CdI2-type MgI2 (space group P-3m1)
functional: r2SCAN+rVV10
magnetic moment per atom: 0.0 μB per atom

NbW₂(110) surface (space group I4/mmm, tetragonal)
functional: r²SCAN
work function: 4.6 eV

Ni₃Ga₃Al (space group R3m, rhombohedral)
functional: r²SCAN
atomic volume: 13 Å3/atom

B2 CoBe, no spin
functional: r²SCAN
atomic volume: 8 Å3/atom
expt.: CoBe (Pm-3m): volume = 8.85 Å³/atom (diffraction)

Sc5Tl2O2 (space group P4/mmm), (211) surface
functional: r²SCAN
work function: 3.5 eV

Ba2LaGaSe5 (space group Ima2), (110) surface
functional: r²SCAN
surface energy γ: 0.5 J m-2

Be₅Si₂N₆ (space group Pmm2, orthorhombic), temperature: 300
functional: Boltzmann equation in the hybrid HSE06
Tr(κ_ph)/3 at 300 K at the HSE06 level: 94.8 W/m·K
lowest directional lattice thermal conductivity at 300 K from the Boltzmann transport equation with HSE06: 68.79 W/m·K
highest-to-lowest directional ratio of lattice thermal conductivity κ_l at 300 K obtained by solving the BTE with HSE06: 1.90
phonon ⟨Γ/ω⟩ at 300 K (HSE06, BTE): 0.41 %
κ_C/(κ_P + κ_C) at 300 K (phonon BTE, HSE06): 0.39 %

BeSiP2 (space group P-4m2), (001) surface
functional: r²SCAN
surface energy γ: 1.3 J m-2

In4SbTe3 (space group Pm-3m)
functional: r2SCAN+rVV10
formation energy from the elements: -0.3 eV atom⁻¹

LiMn3AsTe3 (space group R3m), double counting: fixed, bands: r2scan, kelvin: 600, wavelength: 5000
functional: r2SCAN+DMFT at 600 K with no U on the anions and a fixed double counting, paramagnetic, from the conductivity under 0.5 eV
effective plasma frequency ω_p from the DMFT optical spectral weight below 0.5 eV: 2.09 eV

CuPtO3 (space group C2/m)
functional: r2SCAN+U
density: 9.47 g/cc
E_compound − E_competing phases: -7 meV/atom

V₂NH (space group P-3m1, trigonal)
functional: r²SCAN
minimum over directions of the r2SCAN phonon-limited resistivity ρ at 300 K: 18.84 μΩ-cm
maximum-to-minimum directional resistivity ratio from the r²SCAN functional: 1.33
r2SCAN electron-phonon resistivity at 77 K in the Ziman approximation: 1.86 μΩ-cm
phonon-limited temperature coefficient of resistivity α (r2SCAN, 300 K): 0.431 % per K
Drude relaxation time at 300 K (r2SCAN): 5.7 fs
intraband plasma energy at the r2SCAN level: 6.19 eV